We ran r²SCAN+rVV10 on a sheet of monoclinic AsNbS4 [Cm, No. 8] (2 layers) (remark: doubtful) and found that its near-Fermi-level density of states (DOS, window half-width ≈ 0.2 eV) is 0.112 states/eV per atom.
When a neutral C(i) center in orthorhombic Al4NiTi [Amm2, No. 38] (36-atom cell, from the pure elements) is calculated with SevenNet-0 (machine-learned potential), the energy of formation is 0.29 eV.
We ran SCAN on a Ga(Si) center in trigonal Zn3Si2GeN6 [P31m, No. 157] (1 in 6) (remark: doubtful: the moment doesn't fit the electron count, so bands are partly filled on this k-mesh) and found that its computed maximum gap around the Fermi energy is 0.343 eV and its computed energy gap between occupied and unoccupied states is 0.000 eV.
When monoclinic ordered Si0.25Ge0.75S2 [C2, No. 5] is calculated with PBE, the cell length a is 8.460 Å, the lattice constant b is 8.379 Å and the lattice constant c is 8.321 Å.
When a Co(Pt) center in orthorhombic PtNa2 [Cmcm, No. 63] (under +1.5% of biaxial strain in the (10-10) plane, 1 in 8) is calculated with PBE, the cell length a is 5.014 Å, the lattice constant c is 6.226 Å, the average distance from the dopant site to its 11 nearest neighbors is 3.228 Å and the per-atom volume change ΔV/V_0 is 0.643 %.
We ran HSE06@PBE on a (001)-oriented surface of low cristobalite (SiO2) (21.1 Å film) and found that its VBM depth below vacuum is 9.47 eV. Experimentally, SiO2 (amorphous) has an ionisation energy of 9.4 eV.
We ran PBEsol on a neutral Se vacancy in Mg4S2SeTe [Cmmm] (32-atom cell, from the pure elements) and found that its energy of formation is 3.66 eV.
We ran PBE on a (100) film of NiLiP (about 8 Å thick (on the ordered crystal's own axes), with Ga for the outermost Li) and found that its work function is 4.75 eV.
We ran PBE on a (100)-oriented surface of tetragonal Sn4PbSe5 [I4/mmm, No. 139] (8.6 Å film) and found that its EA is 3.74 eV.
When a (10-10)-oriented surface of 1T-NiTe2 [P-3m1, No. 164] (10.0 Å film) is calculated with LDA, the work function is 4.92 eV. Experiment gives NiTe2 (P-3m1) a work function of 4.5 eV (single crystal, (0001) face, 300 K, low-energy cutoff in two-photon photoemission).
We ran HSE06@PBE on a (001) film of AgCl (about 11 Å thick) and found that its VBM depth below vacuum is 6.72 eV.
When cubic MoCr [Pm-3m, No. 221] is calculated with PBE (remark: doubtful), the near-Fermi-level density of states (DOS, window half-width ≈ 0.4 eV) is 0.710 states/eV per atom, the direction-averaged ω_p is 5.767 eV, the product of resistivity and electron mean free path, averaged over directions is 7.853 10⁻¹⁶ Ω m² and the ΔE_mix vs. Im-3m Cr and Im-3m Mo is 53.84 meV/atom.
When monoclinic Zn2MgO3 [Cm, No. 8] is calculated with r2SCAN, the cell length a is 11.77 Å, the lattice constant b is 3.259 Å and the lattice constant c is 7.647 Å.
When a sheet of rhombohedral BiSbSeTe2 [R3m, No. 160] (3 layers) is calculated with PET-MAD-S 1.6+D3(BJ) (machine-learned potential), the energy of cleavage is 0.35 J/m2.
When a (110)-oriented surface of tetragonal In2NiCo [P4/mmm, No. 123] (4.4 Å film) is calculated with SevenNet-l3i5 (machine-learned potential), the specific surface energy is 0.82 J/m2.
When orthorhombic Cs2O [Pnnm, No. 58] is calculated with HSEsol, the computed band gap is 2.05 eV. As measured, Cs2O (R-3m) has a band gap of 2.0 eV (approximate).
We ran LDA on a neutral Va(Te) center (site 2 of 2) in trigonal Mo2SSeTe2 [P3m1, No. 156] (24-atom cell, from the pure elements) (remark: doubtful: it includes the strain energy of another functional's geometry) and found that its energy of formation is 2.55 eV.
We ran HSEsol on a (100)-oriented surface of monoclinic CuLiO2 [C2/m, No. 12] (12.5 Å film) and found that its computed minimum direct energy gap is 2.461 eV.
We ran HSEsol on tetragonal Mn2Li4Na8BrCl15 [P-4m2, No. 115] and found that its computed maximum gap around the Fermi energy is 5.147 eV, its computed energy gap between occupied and unoccupied states is 5.147 eV and its maximum atom-resolved spin moment is 4.498 μB.
When hexagonal MoHfN2 [P-6m2, No. 187] is calculated with WC, the near-Fermi-level density of states (DOS, window half-width ≈ 0.4 eV) is 0.297 states/eV per atom.
We ran PBEsol on a Cu(Ni) center in tetragonal Ni2Fe3Mn [P4/mmm, No. 123] (25% Cu) (remark: doubtful) and found that its cell length a is 2.452 Å, its lattice constant c is 10.67 Å, its average distance from the dopant site to its 12 nearest neighbors is 2.498 Å and its per-atom volume change ΔV/V_0 is 0.898 %.
We ran MACE-MPA-0 (machine-learned potential) on orthorhombic Ni9PtFe2 [Cmmm, No. 65] and found that its enthalpy of formation is -0.07 eV/atom.
When a (110)-oriented surface of tetragonal WTa2 [P4/mmm, No. 123] (4.6 Å film) is calculated with PBE, the ⟨d_NN⟩ is 2.663 Å, the slab thickness between the outermost nuclei is 2.213 Å and the shortest interatomic distance is 2.644 Å.
When trigonal ordered Sn0.2Si0.8C [P3m1, No. 156] is calculated with HSEsol, the computed maximum gap around the Fermi energy is 1.654 eV and the computed energy gap between occupied and unoccupied states is 1.654 eV.